First-principles data

[GGA-PBE] Li2O7PbSb2 in I4/mmm: ΔEf = -1.46 eV atom⁻¹
[GGA-PBE] cubic BaTiO3 in Pm-3m: atomic volume = 13.0 Å³/atom [experiment: volume 12.89 Å³/atom (diffraction)]
[PBE+D4] hexagonal close-packed Cs (remark: doubtful): structural energy difference ΔE relative to the bcc phase = -8.12 meV atom⁻¹
[GGA-PBEsol] Sn in Ia-3: near-Fermi-level density of states (DOS, window half-width ≈ 0.2 eV) = 0.267 states/eV per atom, relative energy (diamond lattice taken as zero) = 57.25 meV atom⁻¹
[LDA] MnFeP in P4/nmm (remark: doubtful: it includes the strain energy of another functional's geometry): ΔEf = -0.59 eV atom⁻¹
[PET-OMat-S (machine-learned potential)] Al5V in R-3c: atomic volume = 15.4 Å³/atom
[LDA] ZnIr in Pm-3m: K0 = 268 GPa
[PET-OMat-S+D3(BJ) (machine-learned potential)] ordered Zn0.25Cd0.75O in P-43m, (001) plane strained biaxially by -0.5%: atomic volume = 15.4 Å³/atom
[SevenNet-0 (machine-learned potential)] HgSbSe2 in R-3m: atomic volume = 25.9 Å³/atom
[GGA-PBE] cubic GeO3Ti (remark: doubtful): CBM effective mass = 0.28 m_0
[HSEsol] NaSb in P63/mmc: calculated band-gap energy = 0.00 eV [experiment: NaSb (P21/c): band gap 0.82 eV]
[GGA-PBEsol] CaCu3O12Ti4 in Im-3, (111) plane strained biaxially by -0.75%: atomic volume = 9.9 Å³/atom [experiment: unstrained CaCu3O12Ti4 (Im-3): volume 10.01 Å³/atom (diffraction)]